ilmenite LiNbO3 ([1-100]–[11-20] shear strain: +1.5%) was studied in TASK, where its calculated min. direct gap equals 4.988 eV. Experiment gives unstrained LiNbO3 (R3c) a smallest direct gap of 3.8 eV (single crystal, optical absorption).

CaCu2SiS4 in I-42m was studied in HSE06, where its calculated min. direct gap equals 3.252 eV and its harmonic average of the effective mass of holes over crystal directions equals 0.763 m0.

Ba2SrH3O3Br3 in R3 (uniaxial strain ε = +1% along [11-20]) was studied in DD-r2SCANH, where its calculated min. direct gap equals 7.116 eV.

Within SCAN+rVV10, 2H-AlN (uniaxial strain ε = -1% along [0001]) is found to have a calculated min. direct gap of 4.918 eV. As measured, unstrained AlN (2H, P63mc) has a band gap of 6.2 eV (direct).

TiSi4C5 in R3m was studied in HSE06, where its calculated min. direct gap equals 2.326 eV.

K2TeBr4I2 in I4/m (-3% (001) biaxial strain) was studied in TPSSh, where its calculated min. direct gap equals 2.700 eV.

Within PBEsol, BaLaAgS3 in Cmcm (uniaxial strain ε = -3% along [001]) is found to have a calculated min. direct gap of 1.978 eV.

Within HSE06, B3N2P in I-4m2 (under an applied pressure of 10 GPa) is found to have a calculated min. direct gap of 2.652 eV.

zinc-blende CdSe (-3% (111) biaxial strain) was studied in HSE06, where its calculated min. direct gap equals 1.446 eV. Experiment gives unstrained CdSe (zinc blende, F-43m) a band gap of 1.71 eV.

Within LDA, In2S3 in C2/c is found to have a calculated min. direct gap of 0.424 eV. In experiments on In2S3 (β, I41/amd), the smallest direct gap is 2.03 eV (300 K, optical).

CsK2SbO4 in I-42m (under an applied pressure of 5 GPa) was studied in HSE06, where its calculated min. direct gap equals 4.843 eV.

MgTe in F-43m was studied in DD-RSH-CAM, where its calculated min. direct gap equals 3.747 eV. In the lab, it shows a band gap of 3.4 eV (zincblende, direct, low temperature).

Within r2SCAN, Th2N2Se in P-3m1 (uniaxial strain ε = -2% along [1-100]) is found to have a calculated min. direct gap of 1.885 eV.

Within DD-r2SCANH, MgCu2SiSe4 in Pmn21 is found to have a calculated min. direct gap of 2.328 eV.

HfZr2GeO8 in Cmm2 was studied in evGW0@r2SCAN, where its calculated min. direct gap equals 4.373 eV.

Within DD-RSH-CAM, Rb2Na2STe in P4mm (using the Cs2Na2STe cell parameters) is found to have a calculated min. direct gap of 3.316 eV.

Within HSE06+D3(BJ), W3MoS4O4 in Pm (uniaxial strain ε = -3% along [100]) is found to have a calculated min. direct gap of 1.965 eV.

Within HSE06, Sr2ScNbO6 in C2/m ([001]–[010] shear strain: +1.2%) is found to have a calculated min. direct gap of 4.577 eV.

KLi2F3 in Immm (+1.6% (010) biaxial strain, out-of-plane dimension fixed) was studied in HSE06, where its calculated min. direct gap equals 9.156 eV, its E_strain equals 1.999 meV atom⁻¹ and its half-trace of the in-plane stress tensor (compression negative) equals 1.648 GPa.

Within PBEsol, Sb2S3 in P21/m is found to have a calculated min. direct gap of 0.739 eV. In experiments on Sb2S3 (Pnma), the smallest direct gap is 1.72 eV (single crystal, optical absorption).

Within HSE06, K2Li2SeTe in P4mm (+1.2% uniaxial strain along [110]) is found to have a calculated min. direct gap of 3.229 eV, an E_strain of 0.479 meV atom⁻¹ and a uniaxial stress (tension positive) of 0.466 GPa.

cubic BaF2 (initially fluorite-type) was studied in N12-SX, where its calculated min. direct gap equals 8.988 eV. In the lab, BaF2 (Fm-3m) shows a smallest direct gap of 11.0 eV (fluorite, single crystal, Γ15-Γ1 interband transition, above exciton peak, reflection spectra).

Pb3Zn2Te5 in I-4m2 was studied in PBEsol, where its calculated min. direct gap equals 0.582 eV.

Within r2SCAN, InGaCdO4 in Imma is found to have a calculated min. direct gap of 1.714 eV.

Within HSE06, ZnIn4P4Se in R3m is found to have a calculated min. direct gap of 1.315 eV and a harmonic average of the effective mass of holes over crystal directions of 0.229 m0.

Within HSE06+D3(BJ), skippenite (Bi2Se2Te) in R-3m (-0.75% (0001) biaxial strain) is found to have a calculated min. direct gap of 1.061 eV, an E_strain of 0.879 meV atom⁻¹ and a half-trace of the in-plane stress tensor (compression negative) of -0.657 GPa. In experiments on unstrained Bi2Se2Te (alloy, R-3m), the band gap is 0.25 eV (ARPES at 10-80 K).

Within rev-vdW-DF2, 3R-WS2 in R3m (-1.2% biaxial strain in the (0001) plane) is found to have a calculated min. direct gap of 2.042 eV. In experiments on unstrained WS2 (3R, R3m), the smallest direct gap is 2.06 eV (77 K, A exciton transition energy, exciton binding not added).

Within PBEsol, KAuC2 in P4/mmm is found to have a calculated min. direct gap of 1.940 eV.

YScIn2N4 in R-3m was studied in PBEsol, where its calculated min. direct gap equals 1.919 eV.

Within PBEsol, AlAgSeS in P3m1 is found to have a calculated min. direct gap of 0.993 eV.

Within HSE06, Al2SbBi in I-42d is found to have a calculated min. direct gap of 1.149 eV.

Within HSE06, MgTlBiCl6 in P312 is found to have a calculated min. direct gap of 4.586 eV.